First-principles data

| compound | space group | case | functional | remark | result | measured |
|---|---|---|---|---|---|---|
| monoclinic TiZrN2O | Cm | - | MACE-MPA-0 (machine-learned potential) | - | E_f -2.0 eV per atom | - |
| trigonal MoWN2 | P3m1 | +3.6% uniaxial strain parallel to [11-20] | PBE | - | theoretical E_g 0.0 eV | - |
| trigonal Al2InP3 | P3m1 | +2% axial strain along [1-100] at fixed cross-section | LAK | - | E(ε) − E(0) 4.063 meV per atom; tension-positive uniaxial stress 2.913 GPa | - |
| rhombohedral zinc silicon nitride | R3m | - | PET-OMAD-S+D3(BJ) (machine-learned potential) | - | minimum optical phonon frequency ω_min at the Γ point (imaginary modes negative) 178.7 cm⁻¹ | - |
| YTaO4 | P-4m2 | - | HSE06@PBE | - | theoretical E_g 4.4 eV | YTaO4 (phase not stated): optical gap = 5.0 eV (luminescence excitation spectrum) |
| monoclinic B4P2AsSb | Cm | - | PBE | - | cell volume per atom 14 A^3/atom | - |
| tetragonal Ta2LaLiO6 | P4/mmm | - | SevenNet-l3i5 (machine-learned potential) | - | isotropic shear modulus μ (Hill approximation) 48.02 GPa; aggregate Young's modulus Y (VRH) 132.8 GPa; elastic tensor component C11 350.2 GPa; elastic tensor component C12 100.6 GPa; elastic tensor component C13 104.2 GPa; elastic tensor component C33 374.9 GPa | - |
| orthorhombic NiPtSi2 | Pmc2_1 | -3% (100) biaxial strain | PBE | - | cell volume per atom 13 A^3/atom | - |
| CuAu-ordered AlGaN2 | - | - | PBE+D3(BJ) | - | theoretical direct band gap 2.688 eV | - |
| hexagonal AlInCO | P6_3mc | - | PBE | - | theoretical direct band gap 0.303 eV | - |
| TiSeTe | - | sheet, on the lattice of HfSeTe | PBE | doubtful | near-Fermi-level density of states (DOS, window half-width ≈ 0.2 eV) 0.245 states/eV per atom | - |
| BaSrSb4O12 | P2/m | - | PBE | - | E_f -1.9 eV per atom | - |
| trigonal ZnCd2MgO4 | P3m1 | - | r2SCAN | - | theoretical E_g 0.8 eV | - |
| LaTaO4 | Cmc21 | +2.4% shear strain between [100] and [010] | PBE | - | E(ε) − E(0) 1.282 meV per atom; shearing stress 1.221 GPa | - |
| tetragonal C3Si | P-4m2 | +2% (001) biaxial strain | rSCAN | - | theoretical direct band gap 2.082 eV | - |
| monoclinic HfGe2SiO8 | P2/m | - | SevenNet-l3i5 (machine-learned potential) | - | minimum optical phonon frequency ω_min at the Γ point (imaginary modes negative) 115.9 cm⁻¹ | - |
| tetragonal PtBaSi3 | I4mm | -0.5% uniaxial strain parallel to [001] | PBEsol | - | average strain perpendicular to the loading direction 0.144 % | - |
| ZnSe | R3m | - | PBEsol | - | unit-cell parameter a 3.985 Å; length of lattice vector c 58.68 Å; volumetric mass density 5.348 g/cm³; ⟨d_NN⟩ 2.441 Å; shortest Se nearest-neighbour distance 2.440 Å; largest Se–ligand distance in the first coordination shell 2.447 Å | ZnSe (cubic, F-43m): density = 5.26 g/cm³ |
| hexagonal gallium phosphide | P6_3/mmc | - | PBEsol | - | cell volume per atom 17 A^3/atom | GaP (F-43m): volume = 20.24 Å³/atom (diffraction) |
| cubic ZrV | Pm-3m | - | PBEsol+SOC | - | magnetic moment 0.0 μB per atom | - |
| monoclinic SrBaP4O12 | P2/m | strained +1.5% in shear between [100] and [010] | optB88-vdW | - | E(ε) − E(0) 0.960 meV per atom; shearing stress 1.754 GPa | - |
| tetragonal GaInMn6N2 | P4/mmm | - | PBEsol | - | near-Fermi-level density of states (DOS, window half-width ≈ 0.2 eV) 0.802 states/eV per atom; spin polarization near the Fermi level -31.31 %; maximum atom-resolved spin moment 2.035 μ_B | - |
| ScInO3 | R3c | +1.5% biaxial strain in the (10-10) plane | PBE | - | theoretical E_g 2.8 eV | - |
| PtAl2 | Fm-3m | on the lattice of PtIn2 | MS2 | - | theoretical E_g 0.0 eV | - |